| Crystal | Space group | Case | Method | Remark | Highest optical phonon frequency at Γ [cm⁻¹] | experiment |
|---|---|---|---|---|---|---|
| GePb4C | Cm | - | PET-MAD-S 1.6 (machine-learned potential) | without LO-TO splitting | 604 | - |
| barium zirconium niobium oxide Ba3ZrNb2O9 | Cmmm | - | SevenNet-0 (machine-learned potential) | without LO-TO splitting | 590 | - |
| Al3P2As | P3m1 | (10-10) in-plane biaxial strain of +2.25% | PET-MAD-S 1.6 (machine-learned potential) | without LO-TO splitting | 421 | - |
| Co-Ag-Cu compound CoAg2Cu5 | P3m1 | - | PET-OMat-S (machine-learned potential) | without LO-TO splitting | 245 | - |
| half-Heusler PtHfGe | - | - | PBE | without LO-TO splitting | 177 | - |
| purple plague (AuAl2) | Fm-3m | - | optB88-vdW | without LO-TO splitting | 246 | - |
| In2Ga2N3Sb | P1 | - | SevenNet-l3i5 (machine-learned potential) | without LO-TO splitting | 549 | - |
| AlN | Fm-3m | - | PBEsol | without LO-TO splitting | 466 | AlN (F-43m): highest zone-centre phonon 646 cm⁻¹ (film, infrared spectroscopic ellipsometry) |
| strontium barium hafnium oxide SrBaHf2O6 | P4/mmm | - | PBE | without LO-TO splitting | 752 | - |
| L10 AgAu | - | - | MACE-MPA-0 (machine-learned potential) | without LO-TO splitting | 138 | - |
| Mg2SiO4 | P-3m1 | (10-10) in-plane biaxial strain of +3% | rigid-ion Morse (force field) | without LO-TO splitting | 876 | unstrained Mg2SiO4 (Fd-3m): highest zone-centre phonon 834 cm⁻¹ (Raman) |
| HgCdSSe | R3m | -1.5% [0001] uniaxial strain, lateral dimensions fixed | PBEsol | without LO-TO splitting | 265 | - |
| lead tin titanium oxide PbSnTi2O6 | P4/mmm | - | PBEsol | without LO-TO splitting | 710 | - |
| scandium telluride Sc2Te3 | - | 2D sheet, εxx = +2%, other strain components zero, x ∥ shortest lattice vector | PET-MAD-S 1.6 (machine-learned potential) | without LO-TO splitting | 245 | - |
| lutetium tantalum oxide LuTaO4 | P-4m2 | - | MACE-MPA-0 (machine-learned potential) | without LO-TO splitting | 656 | - |
| aluminum indium phosphide Al3InP4 | P-43m | ε_[001] = -1%, uniaxial | GFN1-xTB (tight binding) | without LO-TO splitting | 364 | - |
| brucite MgH2O2 | P-3m1 | +6.75% [0001]/[1-100] shear strain | rev-vdW-DF2 | doubtful; without LO-TO splitting | 3620 | unstrained MgH2O2 (brucite, P-3m1): highest zone-centre phonon 3698 cm⁻¹ (powder, FTIR) |
| cadmium mercury sulfide CdHgS2 | P3m1 | ε_[0001] = -1%, uniaxial | Stillinger-Weber (force field) | without LO-TO splitting | 372 | - |
| cobalt selenide CoSe | P6_3/mmc | ε_[0001] = -3.6%, uniaxial | PBEsol | without LO-TO splitting | 301 | - |
| silver aluminum molybdenum oxide AgAlMo2O8 | P2 | - | PBE | without LO-TO splitting | 820 | - |
| potassium yttrium fluoride KYF4 | R-3m | +1.5% [0001]/[1-100] shear strain | PBE | without LO-TO splitting | 436 | - |
| copper oxide CuO | P4_2/mmc | ε_[110] = +2%, uniaxial | PBE | without LO-TO splitting | 517 | unstrained CuO (monoclinic tenorite, C2/c): highest zone-centre phonon 633.5 cm⁻¹ (powder, in situ Raman) |
| Ti4CN2 | I4/mmm | - | SevenNet-0 (machine-learned potential) | without LO-TO splitting | 787 | - |
| SnAgNaBaSe4 | C2 | - | PBE | without LO-TO splitting | 221 | - |
| lithium silver phosphide Li2AgP | P6_3/mmc | - | MACE-MPA-0 (machine-learned potential) | without LO-TO splitting | 410 | - |
| zinc-blende AlP | F-43m | +1.2% biaxial strain in the (110) plane | LDA | without LO-TO splitting | 433 | unstrained AlP (zincblende, F-43m): zone-centre TO phonon 54.62 meV, or 440.5 cm⁻¹ (300 K) |
| TlSe-type InTlS2 | - | - | PBEsol | without LO-TO splitting | 332 | - |
| CaCH2Se3Cl | C2/m | - | SevenNet-0 (machine-learned potential) | without LO-TO splitting | 2091 | - |
| Sr-Cd compound Sr3Cd | Fm-3m | - | PET-OMAD-S (machine-learned potential) | without LO-TO splitting | 118 | - |
| zirconium tantalum carbide ZrTa3C4 | C2/m | - | PET-OMat-S (machine-learned potential) | without LO-TO splitting | 643 | - |
| strontium palladium oxide Sr2PdO3 | Immm | (001) in-plane biaxial strain of +3.6% | PBE | without LO-TO splitting | 537 | - |
| TiSiO4 | F-43m | - | r2SCAN | without LO-TO splitting | 1094 | - |